DFT results

CsCl3 in R-3m, no. 166 (at the lattice parameters of CsBr3) was studied in r²SCAN+rVV10+SOC, where its calculated E_gap equals 2.75 eV.
MgSc2HfN4 in P2/m, no. 10 (+1% axial strain in the [100] direction) was studied in PET-OMAD-S (machine-learned potential), where its minimum optical phonon frequency ω_min at the Γ point (imaginary modes negative) equals 130.7 cm-1.
Within r2SCAN, LaAu2Ge2 in I4/mmm is found to have a density of states N(E) averaged over approximately EF ± 0.2 eV of 0.275 states/eV per atom.
Within r2SCAN, PbSi5C2 in Amm2 (remark: without LO-TO splitting) is found to have an ω_max(Γ) of 737 cm-1.
Within PBEsol, Hf2PdIn in P4/mmm, no. 123 is found to have a minimum optical phonon frequency ω_min at the Γ point (imaginary modes negative) of 82.68 cm-1, a basal-plane resistivity due to electron-phonon scattering at 300 K of 31.02 micro-ohm cm, a 300 K lattice-scattering resistivity along c of 23.91 micro-ohm cm, a dimensionless electron–phonon coupling λel-ph of 0.470 and an electron mean free path at 300 K of 5.059 nm.
NbAg4 in I4/m was studied in r²SCAN+SOC, where its atomic volume equals 17.2 Å³/atom.
Within PBEsol, Pb5S2Se2Te in R3m, no. 160 is found to have an atomic volume of 28.2 Å³/atom.
Within TM, MgZrIrIn in F-43m (+3% uniaxial strain along [110]) is found to have a calculated E_gap of 0.69 eV.
Ba2TaSnO6 in P4/mmm (-0.75% uniaxial strain along [110]) was studied in r2SCAN, where its cell parameter a equals 4.143 Å, its length of lattice vector c equals 8.431 Å, its mass per unit volume equals 7.693 g/cm^3, its avg. NN distance rNN equals 2.207 Å, its minimum first-shell coordination distance d_min of Sn equals 2.071 Å and its maximum distance from Sn to its first-shell neighbors equals 2.256 Å.
Within LDA (VWN), ScPt2Zn in I4/mmm (-0.75% uniaxial strain along [100]) is found to have a density of states N(E) averaged over approximately EF ± 0.2 eV of 0.293 states/eV per atom and an avg. Fermi velocity vF of 7.335 10⁵ m/s.
copper(I) tetracyanoborate in P-43m, no. 215 was studied in HSE06, where its calculated smallest direct gap equals 4.938 eV.
MgMn2Au3 in P4/mmm, no. 123 was studied in r²SCAN+rVV10 (remark: not the ground state), where its formation enthalpy equals -0.40 eV per atom.
AgPb2Br5 in C2/c, no. 15 (under an applied pressure of 1.5 GPa) was studied in r2SCAN, where its cell parameter a equals 16.50 Å, its b equals 6.994 Å, its length of lattice vector c equals 7.959 Å, its mass per unit volume equals 6.706 g/cm^3, its avg. NN distance rNN equals 2.882 Å and its minimum first-shell coordination distance d_min of Pb equals 2.953 Å. Experimentally, AgPb2Br5 (C2/c) has a = 16.697, b = 7.053, c = 7.982 Å (crystal structure determination, on the paper's own axes).
Hg3Bi2I2 in P-1 was studied in rVV10 (remark: doubtful: it relaxed to a cell whose proportions differ from the given one's by over 8%), where its atomic volume equals 39.4 Å³/atom.
KClF2 in P6_3/mmc, no. 194 was studied in G0W0+BSE, where its exciton binding energy (lowest direct state) equals 4.712 eV, its E_opt (first bright exciton) equals 5.593 eV and its index of refraction at 589 nm (excitons included) equals 1.436.
Within r2SCAN, TiVMo2O6 in R3 (+3.6% biaxial strain in the (0001) plane) is found to have a cell parameter a of 5.203 Å.
Na2HgSe2 in I4/mmm, no. 139 (under biaxial strain of +0.8% in the (001) plane) was studied in evGW0@PBEsol, where its calculated E_gap equals 2.74 eV.
Within PBEsol, magnesium hexafluorozirconate in C2/m, no. 12 is found to have an atomic volume of 15.9 Å³/atom.
Mg4InGaBi2N8 in Pm, no. 6 was studied in DD-RSH-CAM, where its calculated E_gap equals 1.69 eV.
MnRh2Al3 in P4/mmm, no. 123 (at the lattice parameters of MnCo2Al3) was studied in SOGGA, where its total magnetic moment per atom equals 0.25 μB per atom.
Within r2SCAN, La2Ag3Zn in Cm, no. 8 is found to have a formation enthalpy of -0.33 eV per atom.
Within r²SCANh, Mg2Zn5STe6 in R3m, no. 160 is found to have an atomic volume of 28.5 Å³/atom.
Within LDA, TaV2C2 in R-3m, no. 166 is found to have a formation enthalpy of -0.55 eV per atom.
PoAlGaS4 in I-4, no. 82 was studied in PBEsol, where its calculated smallest direct gap equals 1.942 eV.
BaSrCaFeSe6 in F-43m, no. 216 was studied in mBEEF, where its density of states N(E) averaged over approximately EF ± 0.2 eV equals 0.621 states/eV per atom, its spin polarization near the Fermi level equals -31.35 % and its largest local spin magnetic moment μ_spin equals 2.709 μB.
Within TPSS, w-boron nitride in P6_3mc, no. 186 ([1-100] axis strained by +2.4%, remaining dimensions unchanged) is found to have a calculated E_gap of 5.31 eV. Experimentally, unstrained BN (hexagonal, P63/mmc) has a band gap of 6.4 eV (approximate).
Within rVV10, Ag2CS3 in P2_1/m, no. 11 (remark: without LO-TO splitting) is found to have an ω_max(Γ) of 874 cm-1.
Sc3As2S in Immm, no. 71 (under an applied pressure of 5 GPa) was studied in HSE06, where its calculated E_gap equals 0.00 eV.
niobium in Fddd, no. 70 (under an applied pressure of 9 GPa) was studied in GAM, where its density of states N(E) averaged over approximately EF ± 0.2 eV equals 1.144 states/eV per atom and its avg. Fermi velocity vF equals 5.120 10⁵ m/s.
YRh2GeAs in I4mm, no. 107 was studied in LDA (remark: doubtful: it includes the strain energy of another functional's geometry), where its formation enthalpy equals -0.91 eV per atom.
Within GW (G0W0 from r²SCAN), Na2SrSiO4 in I-42m is found to have a calculated E_gap of 6.44 eV.
Within HSEsol, Ti2Cr3Mo in R-3m, no. 166 is found to have an atomic volume of 13.6 Å³/atom.